First-principles data

orthorhombic lithium metagermanate (Li2GeO3) (Cmc21, no. 36) was studied in HSEsol, where its calculated E_g (direct) equals 5.78 eV, its mass density equals 3.59 g cm⁻³ and its formation energy ΔE_cp relative to the most competing phases equals 22 meV/atom. In experiments on it, the optical gap is 6.0 eV and the density is 3.53 g/cm³ (orthorhombic).
Within HSE06+D3, monoclinic Sb4Te3Se3 (Cm, no. 8) is found to have a calculated E_g (direct) of 0.19 eV, a mass density of 6.59 g cm⁻³ and a formation energy ΔE_cp relative to the most competing phases of 5 meV/atom.
orthorhombic HoBr2F (Cmcm, no. 63) was studied in HSE06 hybrid DFT (remark: 4f levels left out), where its calculated E_g (direct) equals 5.90 eV.
Within HSE06 hybrid DFT, orthorhombic In4S3 (Pnnm, no. 58) is found to have a calculated E_g (direct) of 1.05 eV.
Within r2SCANh, Aurivillius-phase Bi2W2O9 (Pbcn, no. 60) is found to have a calculated E_g (direct) of 3.63 eV, a calculated E_g (with SOC) of 3.48 eV, a mass density of 8.79 g cm⁻³ and a formation energy ΔE_cp relative to the most competing phases of -4 meV/atom. As measured, Bi2W2O9 (aurivillius-like) has a band gap of 3.0 eV.
pyrochlore Pt2In2O7 was studied in HSE06 hybrid DFT, where its calculated E_g (direct) equals 3.82 eV.
orthorhombic Mg4ZnSe5 (Cmc21, no. 36) was studied in HSEsol, where its calculated E_g (direct) equals 3.27 eV, its calculated E_g (with SOC) equals 3.14 eV, its mass density equals 3.68 g cm⁻³ and its formation energy ΔE_cp relative to the most competing phases equals 28 meV/atom.
rhombohedral Ba4PdO6 (R-3c, no. 167) was studied in HSE06 hybrid DFT, where its calculated E_g (direct) equals 2.90 eV and its calculated E_g (with SOC) equals 2.89 eV.